DFT results

| formula | space group | system | functional | remark | result | measured |
|---|---|---|---|---|---|---|
| VPd2 | Immm | -0.8% uniaxial strain along [001] | MEAM (force field) | - | E(ε) − E(0) 0.574 meV per atom; σ_uniaxial (tensile > 0) -1.629 GPa | - |
| Sc3NiCu2 | Cmmm | - | LDA | doubtful: it includes the strain energy of another functional's geometry | formation energy from the elements -0.30 eV/atom | - |
| ZrBaN₂ | I-42d | - | r²SCAN | - | hole effective mass mh* harmonically averaged over directions 0.889 mₑ | - |
| Al₅InAs₄P₂ | P3m1 | - | LDA | - | me* 0.38 mₑ | - |
| CdLiKS₂ | P3m1 | - | TPSSh | - | cell volume per atom 23.6 Å³/atom | - |
| OsMgO₄ | P2/c | - | PBEsol | - | polycrystalline transverse sound velocity 3.100 km s⁻¹; θD from the mean sound velocity 465.3 K | - |
| ZnCd₂Se₃ | Cc | - | HSE06 | - | theoretical VBM–CBM gap 1.71 eV | ZnCd2Se3 (alloy, P63mc): band gap 1.99 eV (295 K, photoluminescence) |
| HfTe2S | P21/m | - | vdW-DF-cx | - | N(E) within ~0.2 eV of EF 0.219 states/eV per atom | - |
| AlInSb₂ | P4/mmm | - | HSE06 | - | N(E) within ~0.2 eV of EF 0.493 states/eV per atom | - |
| AuLiH₂ | R-3m | -2% uniaxial deformation along [11-20] | MACE-MPA-0 (machine-learned potential) | - | lowest optical-branch frequency at the BZ center (negative for an imaginary mode) 217.6 cm-1 | - |
| Mg3Ga | Pm-3m | - | r²SCAN | - | N(E) within ~0.2 eV of EF 0.363 states/eV per atom; mean magnitude of the group velocity on the Fermi surface 10.44 10⁵ m/s; unscreened plasma energy averaged over polarisation directions 7.849 eV; direction-averaged ρλ 9.238 10⁻¹⁶ Ω m² | - |
| Zr3N2 | R-3m | at 4.5 GPa | r²SCAN | - | unit cell dimension a 3.241 Å; unit-cell edge length c 23.49 Å; crystallographic density Dx 7.035 g/cm3; mean NN distance 2.282 Å; minimum distance from Zr to its nearest neighbors 2.277 Å; distance from zirconium to the furthest atom in its first coordination sphere 2.291 Å | - |